First-principles data

According to PBEsol, tetragonal TiCu intermetallic [P4/nmm] has an average volume per atom of 14.0 A^3/atom. As measured, TiCu (P4/mmm) has a volume of 14.08 Å³/atom (diffraction). According to r²SCANh, orthorhombic GaO6Sb3 [Cmc21] (remark: without LO-TO splitting) has a highest Γ-point phonon frequency of 775 cm⁻¹. At the r²SCAN level, Cu3AsSe2S2 [Pmn21] shows an average volume per atom of 19.7 A^3/atom. At the rev-vdW-DF2 level, trigonal Cl2NTi2 [P-3m1] shows a mass density of 3.96 g/cm³, a decomposition energy (negative if stable) of -40 meV per atom and a D(EF) of 0.33 per eV per atom. According to the Bethe-Salpeter equation for an X-ray absorption spectrum (on r²SCAN's bands), tetragonal Ba2ClInO3 [P4/nmm] (remark: at one of O's 2 sites) has a Bethe–Salpeter O 1s photoabsorption cross section at the lowest-energy peak of 1.55 Mb. According to HSE06, zinc-blende BeSe [F-43m] has a ΔHf of -0.94 eV atom⁻¹. At the r²SCAN level, tetragonal GeSY2 [I41/amd] shows a theoretical VBM–CBM gap of 0.00 eV. At the Boltzmann equation in r²SCAN level, tetragonal PtVO4 (platinum vanadium oxide) [I41md] shows an off-diagonal share of the lattice thermal conductivity at 300 K from r2SCAN Boltzmann transport of 1.96 % and a mode-averaged phonon linewidth normalized by frequency at 300 K with the r2SCAN meta-GGA of 1.1 %. At the r²SCAN+U level, a (1 1 0)-oriented surface of tetragonal LiCuO (lithium copper oxide) [I4/mmm] shows an ionisation energy of 4.28 eV. At the Meep, on r²SCAN with the gap of G₀W₀@r²SCAN level, pseudowollastonite-type GeO3Sr [C2/c] (gap: G0W0, wavelength: 193, period: 100, width: 30, height: 150) shows an ER of the wire-grid polarizer (WGP) at 193 nm of 0.0 dB and a wire grid polarizer transmission (193 nm) of 96 %. According to r²SCAN, Sc3Te2S2 [R-3m] has a ΔHf of -1.72 eV atom⁻¹. At the HSE06 level, monoclinic CuCdAlTe3 (copper cadmium aluminum telluride) [Cc] shows a net spin moment of 0.00 μB per atom.